Crystal; Symmetry; experimental value; Theory; Remark; Volume [A^3/atom]
GaCuNiLa; R3m; -; r²SCAN; -; 18.9
MoNb₅; Cmmm; -; PET-OMAD-S (machine-learned potential); -; 17.1
AuYGe; Cmc2₁; AuYGe (P63mc): volume = 20.52 Å³/atom (diffraction); PET-OMAD-S (machine-learned potential); -; 20.2
SrS6; C2/c; -; MACE-MPA-0 (machine-learned potential); -; 27.7
Ag₂AuSr; R3m; -; PET-OMat-S (machine-learned potential); -; 25.2
Al₃CuNiPdZr₂Hf; Pm; -; PET-OMat-S (machine-learned potential); -; 16.8
zinc blende beryllia; -; BeO (P63mc): volume = 6.90 Å³/atom (diffraction); LDA; -; 6.6
ZrSc3Co8Al4; Pm-3m; -; HSE06; doubtful; 14.8
Cr₂ScTe₄; C2/m; -; SevenNet-0 (machine-learned potential); -; 26.4
CoLaAs₂; P4/nmm; -; PET-OMat-S (machine-learned potential); -; 20.4
HgCs₂Te₂; Ibam; -; MACE-MPA-0+D3(BJ) (machine-learned potential); -; 45.4
Rh₅SiGe₂; Pmc2₁; -; PBEsol; -; 13.6
Pd₁₈W₂Mg₃Li; I4mm; -; r²SCAN; -; 15.0
In₂Ag₈Mg; C2/m; -; PBEsol; -; 17.6
Sn₂Au₂CuAg; Immm; -; r²SCAN; -; 19.2
Al₆Ir₂Nb₃Ta; P3m1; -; PBEsol; -; 15.2
WAs₄; C2/c; -; SevenNet-0 (machine-learned potential); doubtful: it relaxed to a cell whose proportions differ from the given one's by over 8%; 20.0
Cu₆Ir; P-1; -; PBEsol; -; 11.8
WTa₂TiN₄; P3m1; -; r²SCAN; -; 10.4
cubic barium tin oxide; -; volume = 13.87 Å³/atom (diffraction); PBEsol; -; 14.0
TiSnS3Se; Cm; -; r2SCAN+D3(BJ); -; 22.3
Al₆ZnMgEu₂; C222; -; HSE06; -; 22.0
Zn₂CdSTe₂; P3m1; -; Stillinger-Weber (force field); -; 27.2
GaZn₄Ba₅; P4/mmm; -; PET-MAD-S 1.6 (machine-learned potential); -; 33.7
SrIrCoSi2; I-4m2; -; PBEsol; -; 16.7
1T-chromium ditelluride; -; -; rev-vdW-DF2; -; 25.2
AuInSb₂; P3m1; -; SevenNet-l3i5 (machine-learned potential); doubtful: it relaxed to a cell whose proportions differ from the given one's by over 8%; 33.6
InCa₃N₃; P6₃/m; -; PET-MAD-S 1.6 (machine-learned potential); -; 17.2
Sr4CaCdN2Bi2; P4/mmm; -; BEEF-vdW; -; 27.2
dibarium trisilicate; P2₁/c; volume = 15.64 Å³/atom (diffraction); HSE06; -; 15.8
Ag2SiTe3; Cm; -; PET-MAD-S 1.6 (machine-learned potential); -; 30.6
Ga₅Zn₃; R-3m; -; PBEsol; -; 16.5